First-principles data

* Rb$_{2}$CdPbTe$_{4}$ in I$\bar{4}$2m: BLYP+D3 lowest optical phonon at the zone centre (negative if imaginary) 38.74 cm⁻¹
* CsCuCoS$_{2}$ in I$\bar{4}$m2, +3% [001] uniaxial strain: PBEsol mean transverse strain -0.667 %
* Hf$_{2}$ZrMoO$_{8}$ in P$\bar{4}$2m: MACE-MPA-0 (machine-learned potential) elastic constant C11 453.8 GPa, elastic constant C12 130.1 GPa, elastic constant C13 77.21 GPa, elastic constant C33 266.8 GPa, elastic constant C44 -40.38 GPa
* Mg$_{7}$CuO$_{8}$ in R$\bar{3}$m: mBEEF net moment 0.06 μB/atom
* Al$_{3}$BiTe$_{2}$ in I4/mmm: AM05 energy of formation -0.06 eV/atom
* Ta$_{2}$CrMn$_{3}$ in R$\bar{3}$m, magnetic moments in a 120° arrangement: AM05 net moment 0.00 μB/atom
* TiMnSb in P4/nmm, +3.38% shear deformation between [001] and [100]: r²SCAN mean distance to the nearest neighbour 2.555 Å, shortest distance from Sb to its first shell of neighbours 2.625 Å, longest distance from Sb to its first shell of neighbours 3.111 Å
* SiP2O7 in P63/m: PBEsol hole mass (harmonic mean over directions) 1.853 m_e
* TiMo$_{2}$CrN$_{4}$ in P3m1: MACE-MPA-0 (machine-learned potential) bulk modulus 350 GPa
* stannite Cu$_{2}$ZnGeSe$_{4}$ in I$\bar{4}$2m: r²SCAN lattice constant a 5.580 Å, lattice constant c 11.19 Å, density 5.535 g/cm³, mean distance to the nearest neighbour 2.406 Å; vs experiment: a = 5.62, c = 11.06 Å (stannite), density = 5.52 g/cm³ (stannite, X-ray)
* Ta$_{2}$SnTe$_{3}$S$_{3}$ in Cm: r²SCAN+D3(BJ) density 7.084 g/cm³, mean distance to the nearest neighbour 2.595 Å, lattice constant a 14.11 Å, lattice constant b 3.594 Å, lattice constant c 9.344 Å, β of the conventional cell 108.3 °
* ordered Mg$_{0.5}$Zn$_{0.5}$Pd in Pm$\bar{3}$m: SevenNet-0 (machine-learned potential) energy of formation -0.68 eV/atom
* alpha-PbO2-type SnO$_{2}$, biaxially strained by -4.5% in the (100) plane, cell otherwise fixed: PBEsol hole mass (harmonic mean over directions) 1.479 m_e, median energy of the optical transitions 9.435 eV, energy relative to the unstrained cell 65.10 meV/atom, mean in-plane stress, positive in tension -20.21 GPa
* MgCd5Te6 in P3m1, on the lattice of MgZn5Te6: HSE06 calculated band gap 2.31 eV
* Tl4SnSe8 in R3m, -0.75% uniaxial strain along [0001]: SCAN+rVV10 volume 28.6 Å³/atom
* WNi$_{2}$ in I4/mmm, at the lattice parameters of NbNi$_{2}$: r²SCAN elastic constant C44 77.61 GPa
* TlCdCrCl$_{6}$ in P312: PBEsol (remark: doubtful) hole mass (harmonic mean over directions) 3.233 m_e
* Pb$_{2}$ZnHgTe$_{4}$ in P2/m, 6 GPa: GAM density of states within about 0.2 eV of the Fermi level 0.257 states/eV per atom
* NiPt3Se4 in Fmmm: SevenNet-l3i5 (machine-learned potential) energy of formation -0.29 eV/atom
* RhLiZnGa in Pm, ε = +2.25% along [001], all other strain components zero: r²SCAN density of states within about 0.2 eV of the Fermi level 0.269 states/eV per atom, energy relative to the unstrained cell 3.451 meV/atom, uniaxial stress, positive in tension 3.639 GPa
* Al$_{4}$Ru$_{2}$CoCu in Amm2: PBEsol energy of formation -0.58 eV/atom
* Ni6Ag2Sn4BiSb in P1: HSE06 density of states within about 0.4 eV of the Fermi level 0.335 states/eV per atom
* Fe$_{5}$RhCu$_{2}$ in I4/mmm: MACE-MPA-0 (machine-learned potential) (remark: without LO-TO splitting) top optical phonon 272 cm-1
* ZnZrF$_{6}$ in R$\bar{3}$: CHGNet 0.3.0 (machine-learned potential) (remark: doubtful: the cell is unstable against strain in DFT) elastic constant C44 16.66 GPa, Poisson's ratio (Hill average) -0.021, longitudinal speed of sound in a polycrystal 2.877 km/s, transverse speed of sound in a polycrystal 2.055 km/s, elastic Debye temperature 258.4 K
* Sn5SiC4 in Cm: r²SCAN density of states within about 0.2 eV of the Fermi level 0.301 states/eV per atom
* CuMgAlSe3 in Cm: r²SCAN energy of formation -0.97 eV/atom
* ordered Cd$_{0.8}$Zn$_{0.2}$S in R3m: PET-MAD-S 1.6 (machine-learned potential) shear modulus (Hill average) 16.86 GPa, Young's modulus (Hill average) 46.34 GPa, elastic constant C11 86.93 GPa, elastic constant C12 47.86 GPa, elastic constant C13 44.96 GPa, elastic constant C33 104.5 GPa
* Cs5AgAs2 in R-3m: PBEsol+D3(BJ) mean electron mass 0.45 m_e
* NbFe$_{2}$Al in P4/mmm: PET-OMat-S (machine-learned potential) shear modulus (Hill average) 96.23 GPa, Young's modulus (Hill average) 248.0 GPa, elastic constant C11 333.2 GPa, elastic constant C12 138.3 GPa, elastic constant C13 114.5 GPa, elastic constant C33 356.0 GPa
* 9R-BaRuO$_{3}$, (0001) in-plane biaxial strain of -1%: MS1 density of states within about 0.4 eV of the Fermi level 0.574 states/eV per atom
* double perovskite Sr$_{2}$CuWO$_{6}$, (100) in-plane biaxial strain of -0.75%: CHGNet 0.3.0 (machine-learned potential) volume 12.9 Å³/atom; vs experiment: unstrained Sr2CuWO6 (I4/m): volume = 12.40 Å³/atom (diffraction)
* Co$_{4}$PtFe$_{4}$ in I4/mmm: PBEsol+DMFT largest lasting moment of a d shell in the paramagnet 1.736 μB, largest instantaneous moment of a d shell 2.369 μB, mass enhancement of the quasiparticles 3.083